Formula & Symmetry & Case & Functional & Remark & Result & measured \\
\hline
YScIn$_{2}$N$_{4}$ & No. 160 & oxygen incorporated on the nitrogen sublattice (next to 3 In and 3 Sc), doped with 6.25% oxygen & PBEsol & - & lattice parameter a 3.304 Å; unit-cell edge length c 32.08 Å; ⟨d$_{NN}$⟩ (dopant site, 6-fold coordination) 2.353 Å; relative change in volume per atom -0.078 % & - \\
GeSi$_{2}$N$_{4}$ & No. 6 & - & PBEsol & - & lattice parameter a 7.736 Å; b-axis lattice constant 2.965 Å; unit-cell edge length c 7.766 Å & - \\
Ca$_{2}$Be$_{4}$As$_{3}$P & No. 1 & selenium incorporated on the arsenic sublattice (site 2 of 3), substituted fraction x = 1/15 & r2SCAN & - & lattice parameter a 3.844 Å; b-axis lattice constant 6.658 Å; unit-cell edge length c 7.742 Å; ⟨d$_{NN}$⟩ (dopant site, 4-fold coordination) 2.429 Å; relative change in volume per atom -0.008 % & - \\
perovskite cesium cadmium fluoride & - & - & PBE & - & lattice parameter a 4.547 Å; density 5.338 g/cc; mean nearest-neighbour distance 2.462 Å; average distance between Cd and its 6 nearest neighbours 2.274 Å & a = 4.467 Å (cubic perovskite, 300 K, synchrotron powder x-ray diffraction), density 5.639 g/cm³ (perovskite (cubic), 298 K, X-ray) \\
delafossite PtCoO$_{2}$ & - & - & PBEsol & - & lattice parameter a 2.807 Å; unit-cell edge length c 17.73 Å; density 11.77 g/cc; mean nearest-neighbour distance 1.912 Å; shortest interatomic distance 1.887 Å & a = 2.82, c = 17.8 Å (delafossite) \\
GaFeO$_{3}$ & No. 155 & - & PBE & not the ground state & lattice parameter a 5.110 Å; unit-cell edge length c 13.74 Å & - \\
Na$_{2}$MnCl$_{4}$ & No. 55 & - & PBE & - & lattice parameter a 6.967 Å; b-axis lattice constant 12.05 Å; unit-cell edge length c 3.872 Å; density 2.480 g/cc; mean nearest-neighbour distance 2.621 Å; shortest interatomic distance 2.498 Å & a = 6.93, b = 11.86, c = 3.86 Å (diffraction, on the paper's own axes), density 2.54 g/cm³ (Sr2PbO4 type, single crystal, X-ray density) \\
CsRbGa2S4 & C2 & - & PBE & - & lattice parameter a 7.755 Å; b-axis lattice constant 12.02 Å; unit-cell edge length c 5.995 Å & - \\
Ge$_{7}$Si$_{3}$ & No. 8 & arsenic incorporated on the silicon sublattice (site 1 of 3), substituted fraction x = 1/9 & PBEsol & - & lattice parameter a 6.907 Å; b-axis lattice constant 3.988 Å; unit-cell edge length c 16.34 Å; ⟨d$_{NN}$⟩ (dopant site, 4-fold coordination) 2.514 Å; relative change in volume per atom 1.185 % & - \\
NiAs-type titanium arsenide & - & cobalt incorporated on the titanium sublattice, -0.8% (0001) epitaxial strain, dopant fraction 1/18 & PBEsol & - & lattice parameter a 3.583 Å; unit-cell edge length c 6.057 Å; ⟨d$_{NN}$⟩ (dopant site, 6-fold coordination) 2.463 Å; relative change in volume per atom -0.901 % & - \\
Ni$_{3}$Sn & No. 59 & - & PBEsol & - & lattice parameter a 4.206 Å; b-axis lattice constant 5.256 Å; unit-cell edge length c 4.493 Å & - \\
WMoTe$_{4}$ & No. 6 & - & PBE+D3(BJ) & - & lattice parameter a 6.291 Å; b-axis lattice constant 3.489 Å; unit-cell edge length c 13.40 Å; density 8.924 g/cc; mean nearest-neighbour distance 2.740 Å; β (conventional cell) 90.29 ° & - \\
Ag (silver) & - & - & PBE & - & lattice parameter a 4.148 Å & a = 4.086 Å (fcc) \\
Ta$_{5}$As$_{4}$ & No. 87 & - & PBEsol & - & lattice parameter a 9.787 Å; unit-cell edge length c 3.390 Å & a = 9.797, c = 3.43 Å (single crystal, diffraction) \\
Ga3AlAs2Sb2 & R3m & - & PBE & - & lattice parameter a 4.244 Å; unit-cell edge length c 41.46 Å & - \\
ZrTiTe$_{4}$ & No. 10 & - & PBE+D3(BJ) & - & lattice parameter a 6.448 Å; b-axis lattice constant 3.782 Å; unit-cell edge length c 6.588 Å; density 6.714 g/cc; mean nearest-neighbour distance 2.792 Å; β (conventional cell) 90.15 ° & c = 6.55 Å (X-ray diffraction, on the paper's own axes) \\